We ran rev-vdW-DF2 on the elementary step CH2CHCHC* + * → CHCHCHC* + H* on Rh(111) (remark: not checked against measurements) and found that its reaction energy (each species adsorbed separately) is -0.03 eV.

When the etch step (*Si)2(*SiH)Ge(OH) + H2O(g) + H2O(g) → (*Si)(*SiH)Ge(OH)2 + *SiH + H2O(g) (H2O breaking the Ge-Si back bond, with a second H2O as the proton's relay) on (2×1) Si0.5Ge0.5(100) with one hydrogen atom chemisorbed on each atom of the surface dimers (at the Ge that starts bonded to O at 1.81, Si at 2.40, Si at 2.41 and Si at 2.46 Å, whose 2.41 Å bond breaks, 1.22 nm² cell) is calculated with HSE06-D3(BJ)//r²SCAN+rVV10 (remark: its k-points omit Γ, so the gap may be too wide; one random arrangement of the alloy), the calculated gap of the thin slab with its surface states (before the step) is 2.05 eV, the highest occupied level of the slab (before the step, relative to vacuum) is -5.34 eV, the lowest unoccupied level of the slab (before the step, relative to vacuum) is -3.29 eV, the calculated gap of the thin slab with its surface states (at the transition state) is 2.01 eV, the calculated gap of the thin slab with its surface states (after the step, with any gaseous product gone) is 2.16 eV and the highest occupied level of the slab (after the step, with any gaseous product gone, relative to vacuum) is -5.34 eV.

When dissociative ionization of gaseous Co(SiCl3)(CO)2 by electron impact to give Co(SiCl3)(CO) + CO⁺ + 2 e⁻ is calculated with ωB97M-V//ωB97X-D3(BJ) (remark: not checked against measurements; a ground state's spin is unsure), the thermochemical threshold energy at 0 K is 14.99 eV.

We ran DD-RSH-CAM on interstitial Au in 4H-SiC (P63mc) (remark: a lower state may be missing; spin-orbit coupling matters here, and is left out; less sure for a partly filled d or f shell; this method missed its lab check) and found that its transition level above valence band (+1/-1) is 2.42 eV and its transition level below conduction band (+1/-1) is 0.91 eV.

When the reaction Zn(N(CH3)2)* → Zn* + N(CH3)2* on W(110) is calculated with optB88-vdW//rev-vdW-DF2 (remark: this method puts whole depositions too far uphill), the reaction energy (each species adsorbed separately) is -0.44 eV.

When the reaction [C2H3O2]* + HfCl4 → Cl* + [C2H3O2]HfCl3* at a full inhibitor layer of acetic acid (bound by AcOH + OH* → C2H3O2* + H2O; 6.7 per nm²), less one molecule per cell, on amorphous HfO2 with 6.7 OH/nm² (1.19 nm² cell) is calculated with r²SCAN+rVV10 (remark: not checked against measurements; in the adsorbed product the ligand only bridges to the surface; one patch of a glass that a learned potential made), the reaction energy (from the separated reactants to the adsorbed products) is -1.51 eV.

We ran r²SCAN on r²SCAN+rVV10 geometries on one NO molecule in amorphous C96H54 (a-C:H, [H] = 36 at.%) (at one cell's bottleneck, in a ring of 17 C atoms, centred 1.46 Å from the nearest atom of the undisturbed glass, closest contact N to H 1.98 Å) (remark: not checked against measurements; the glass is a bond-switching model; the search can miss sites where the gas takes an electron or reacts; a lower path may be missing) and found that its barrier to permeation (highest point of the easiest path through the glass, relative to the free gas) is 1.68 eV and its barrier to diffusion (highest point of the easiest path through the glass, relative to the lowest site) is 1.74 eV.

When the aqueous cleavage of the Si-Cl bond of Si(OSiH3)2(OH)-Cl (a cluster model of SiO2 with leftover Cl) by water (helped by HF) (3 further explicit waters, etchant at 1 mol/L, associative path) is calculated with ωB97M-V/C-PCM//B3LYP-D4 (remark: this method missed its lab check), the Gibbs energy barrier at 25 °C (largest rise from the reactants or any minimum reached first) is 55.0 kJ/mol and the log10 of the Eyring rate per bond in s⁻¹ (25 °C, 1 mol/L of etchant) is 3.2.

We ran a collision-limit estimate on CCSD(T)//PBE0-D3(BJ) on the gas-phase reaction Cu(acac)(NH3) → Cu(acac) + NH3 (acac: acetylacetonato) (remark: not checked against measurements) and found that its log10 of an upper bound on the high-pressure rate constant in s⁻¹ (200 °C) is 3.6, its log10 of an upper bound on the high-pressure rate constant in s⁻¹ (300 °C) is 5.9 and its log10 of an upper bound on the high-pressure rate constant in s⁻¹ (400 °C) is 7.5.

We ran r²SCAN+rVV10//rev-vdW-DF2 on the reaction H2* + Cl* → HCl* + H* on Al/Ni-terminated NiAl(110) precovered with 8.5 Cl per nm² (0.94 nm² cell) (remark: the same calculation in rev-vdW-DF2 missed its lab check on clean surfaces' barriers; the barrier may be too high, as the path starts above the reactants' lowest state; the layer rearranges into a higher form than its reference, and a lower one may exist) and found that its activation barrier from the separately adsorbed reactants is 1.18 eV, its reverse activation barrier from the separately adsorbed products is 0.90 eV and its energy of the transition state less that on the clean surface, both relative to the gas is 1.31 eV.

When the (314) twin boundary in β-Sn is calculated with r2SCAN (remark: r2SCAN puts another bulk phase lower; a lower structure may exist; may depend on the cell's size), the shortest Sn-Sn distance is 2.93 Å.

When the gas-phase dissociative ionization e⁻ + SiEt(OMe)3 → Si(OMe)3 + C2H5⁺ + 2 e⁻ is calculated with B2GP-PLYP-D3(BJ)//ωB97X-D3(BJ) (remark: not checked against measurements), the thermochemical threshold energy at 0 K is 11.97 eV.

We ran r²SCAN+rVV10 on one triplet O2 molecule in HfSiO4 glass (at one cell's bottleneck, in a ring of 1 Hf, 5 Si and 6 O atoms, centred 1.89 Å from the nearest atom of the undisturbed glass, closest contact O to O 2.37 Å) (remark: a learned potential made the glass; the search can miss sites where the gas takes an electron or reacts) and found that its length of the hop over the barrier is 4.0 Å, its largest net move of an atom of the glass in the hop over the barrier is 0.4 Å, its barrier of that single hop from its shallower side (at coarser settings) is 0.76 eV and its barrier of that single hop from its deeper side (at coarser settings) is 1.34 eV.

We ran HSE06 on an oxygen–zinc divacancy in zinc monoxide (charge +2, spin 1, about Cs symmetry, nucleus: O with 4 Zn at 1.95 to 1.98 Å, 3.04 Å from the atom with the most spin, mean of 2 alike, the higher in isotropic coupling's size of 2 such) and found that its principal ¹⁷O hyperfine value (smallest in size) is 1.01 MHz, its principal ¹⁷O hyperfine value (middle in size) is 1.03 MHz, its principal ¹⁷O hyperfine value (largest in size) is -7.68 MHz and its core-polarization part of the isotropic ¹⁷O hyperfine coupling is 2.40 MHz.

We ran r²SCAN with a full core hole on the mean spectrum of 8 random O atoms in a-In–Ga–Zn–O with cation ratio In:Ga:Zn = 1:3:2 (defect-free, quenched sample 4, 1 eV broadening, energy scale calibrated to ZnO's measured peak) (remark: not checked against measurements; a learned potential made the glass) and found that its peak cross-section of the O K-edge absorption (the only peak) is 0.96 Mb.

When (ethylcyclopentadienyl)(pyrrolyl)ruthenium adsorbed on a full inhibitor layer of acetylacetone (enol) (bound by Hacac + NH2* → C5H7O2* + NH3; 3.4 per nm²) on a-Si3N4 with 4.3 NH2/nm² and 4.3 NH/nm² (1.16 nm² cell) is calculated with rev-vdW-DF2//r²SCAN+rVV10 (remark: not checked against measurements; one patch of a glass that a learned potential made; the slab has a lower form), the molecular adsorption energy (negative if bound) is -0.64 eV.

We ran PBEsol on HSE06 geometries on the model's 4 Si atoms bonded to three Si and one O in the Si0.75Ge0.25 in a stack of SiO2 on relaxed Si0.75Ge0.25(001) (remark: atoms' shifts narrowly missed their lab check; one small model of the interface; the alloy is an ordered stand-in; the frozen core made Si's shifts 12% too large in test molecules) and found that its mean initial-state Si 2p binding-energy shift (relative to the mean line inside the Si0.75Ge0.25) is 0.49 eV, its lowest initial-state Si 2p binding-energy shift (relative to the mean line inside the Si0.75Ge0.25) is 0.33 eV and its highest initial-state Si 2p binding-energy shift (relative to the mean line inside the Si0.75Ge0.25) is 0.63 eV.

We ran ωB97M-V//ωB97X-D3(BJ) on gaseous WF3Cl (name: chlorotrifluorotungsten) (remark: a ground state's spin is unsure) and found that its electronic energy of the triplet relative to the singlet is 0.14 eV.

When Nb on Si's site in diamond cubic Si (Fd-3m) (charge 0, spin 1/2, about D2d symmetry, nucleus: Si with 4 Si at 2.34 to 2.36 Å, 3.88 Å from the atom with the most spin, mean of 8 alike) is calculated with DD-PBE0 on HSE06 geometries, the net spin on the atom (in its Voronoi cell) is 0.011 electrons.

We ran LAK ΔSCF on r²SCAN geometries on an In atom (with a share of the trapped electrons; neighbours O at 2.14, 2.18, 2.32, 2.33 and 2.36 Å; nearest metal Ga at 2.64 Å; 5.54 Å from the defect) at an O vacancy holding one H (charge -1; as H on metal; the missing O was bonded to 2 In and 1 Ga; nearest metals In at 1.8 Å, In at 2.2 Å, Ga at 2.9 Å, Ga at 3.2 Å and Ga at 3.2 Å) in a-InGaO (In:Ga = 2:1) (remark: not checked against measurements; a learned potential made the glass; it may ionize in a larger cell; metals trap two of the electrons, and in HSE06 such forms are almost never as stable as charge +1; without the cell's charged background, about 0.2 eV higher per unit of positive charge) and found that its core-level In 3d binding-energy shift (relative to its element's mean in the defect-free film) is -0.67 eV.

We ran r²SCAN+rVV10 on a surface Ir atom (bonded to 9 Ir, and to Ga of the adsorbate; level with the adsorbate-free surface's top heavy atom; one of 2 alike) beside reacted GaCl3 (split into Cl2Ga (on Ir) and Cl (on Ir)) on bare Ir(111) (coverage 0.98 per nm²) (remark: other products may be lower) and found that its shortest bond length Ir-Ir is 2.68 Å, its longest bond length Ir-Ir is 2.79 Å and its bond length Ir-Ga (to the adsorbate) is 2.48 Å.

When Pd6 cluster on Co(0001) (lowest form found, unreacted with the surface) is calculated with r²SCAN+rVV10 (remark: this method missed its lab check; a larger cell may hold a lower, longer shape; this method wrongly makes the bulk metal magnetic), the energy per atom relative to the bulk metal is 0.08 eV.

When the reaction Si-O + H2 → Si-H + H-O of one molecule with one Si-O bond in amorphous SiO2 with one OH group to six Si (modelled as Si36O75H6) (at one 1.62 Å bond picked as typical, with the attacked Si bonded to 4 O, and the leaving O to 2 Si at an angle of 131° to the bond) is calculated with PBE0-D3(BJ) on r²SCAN+rVV10 geometries (remark: not checked against measurements; the glass is a bond-switching model), the energy of the molecule beside the bond before it reacts (relative to the free gas and the empty glass) is 0.40 eV.

We ran scalar-relativistic r²SCAN on an isolated pair of neutral Sc and Tc atoms (lowest electronic state found, spin-unrestricted) and found that its net number of unpaired spins (0.25 Å apart) is 2, its net number of unpaired spins (0.3 Å apart) is 2, its net number of unpaired spins (0.35 Å apart) is 4, its net number of unpaired spins (0.4 Å apart) is 4, its net number of unpaired spins (0.45 Å apart) is 0.00 and its net number of unpaired spins (0.5 Å apart) is 0.00.

We ran r²SCAN+rVV10//rev-vdW-DF2 on V4P3 (Cmcm) (remark: only collinear orders in a small cell were searched) and found that its net magnetic moment per formula unit is 0.00 μB and its largest atomic moment is 0.84 μB.

When Al2Sc (Fd-3m) is measured, a = 7.58 Å (powder XRD). When cubic Laves phase Al2Sc is calculated with PBEsol, the lattice constant a is 7.526 Å.

We ran PBEsol on interstitial Al (Al_i) diffusion in gallium monophosphide (path: the lowest for long-range travel, charge +3) (remark: not checked against measurements) and found that its lowest principal value of the saddle's elastic dipole less the ground state's orientation average (positive if it expands the crystal) is -0.9 eV, its middle principal value of the saddle's elastic dipole less the ground state's orientation average (positive if it expands the crystal) is 1.5 eV and its highest principal value of the saddle's elastic dipole less the ground state's orientation average (positive if it expands the crystal) is 1.5 eV.

When gaseous RuCl3 (10 Pa in 100 Pa of N2) is calculated with unimolecular rate theory on ωB97M(2)//PBE0-D3(BJ) (remark: the same calculation in ωB97M-V missed its lab check on main-group rates; spin-orbit coupling is treated only roughly), the log10 of an upper bound on the total one-step unimolecular decomposition rate in s⁻¹ (100 °C) is -19.9, the log10 of an upper bound on the total one-step unimolecular decomposition rate in s⁻¹ (200 °C) is -13.2, the log10 of an upper bound on the total one-step unimolecular decomposition rate in s⁻¹ (300 °C) is -9.0, the log10 of an upper bound on the total one-step unimolecular decomposition rate in s⁻¹ (400 °C) is -6.0 and the temperature at which an upper bound on the total one-step unimolecular decomposition rate reaches 0.01 s⁻¹ is 620 °C.

We ran LAK + Boltzmann transport with a constant mean free path on PtHg4 (Im-3m) (r2SCAN structure) (remark: not checked against measurements) and found that its transverse orbital magnetoresistance Δρ/ρ (averaged over three axes, with field times mean free path at 100 T nm) is 2.5 %, its transverse orbital magnetoresistance Δρ/ρ (averaged over three axes, with field times mean free path at 1000 T nm) is 110 %, its longitudinal orbital magnetoresistance Δρ/ρ (averaged over three axes, with field times mean free path at 100 T nm) is 1.4 % and its longitudinal orbital magnetoresistance Δρ/ρ (averaged over three axes, with field times mean free path at 1000 T nm) is 25 %.

We ran HSE06+rVV10 on r²SCAN+rVV10 geometries on single Pt atom on freestanding pristine monolayer 1T-PtSe2 (remark: the same calculation in r2SCAN+rVV10 missed its lab check; a lower state that displaces an atom of the sheet isn't counted) and found that its binding energy (at its deepest site, against the free atom, positive if bound) is 3.18 eV.

We ran r2SCAN on an O atom (neighbours Ga at 1.89 Å (which has 4 O), Zn at 1.98 Å (4 O), Zn at 2.15 Å (5 O); H at 2.23 Å; 2.23 Å from the defect) with the most spin in its sphere at interstitial H (charge 0; as H on metal; nearest metals Zn at 1.7 Å, Ga at 2.2 Å, Zn at 2.8 Å, Ga at 2.8 Å and Ga at 3.0 Å) in InGaZnO4 in the amorphous phase (remark: a learned potential made the glass; this form is never the stable one in HSE06) and found that its net s spin on the atom (in its PAW sphere) is 0.007 electrons and its net p spin on the atom (in its PAW sphere) is 0.228 electrons.

When ZnO (wurtzite), Mg content 66.7% of cation sites ((0001) film at -2% biaxial strain, one quasi-random Mg32Zn16O48 cell, single domain) is calculated with r2SCAN (remark: the same calculation in r2SCAN+rVV10 missed its lab check), the piezoelectric constant d33,f of a clamped film (along its normal) is 5.74 pm/V.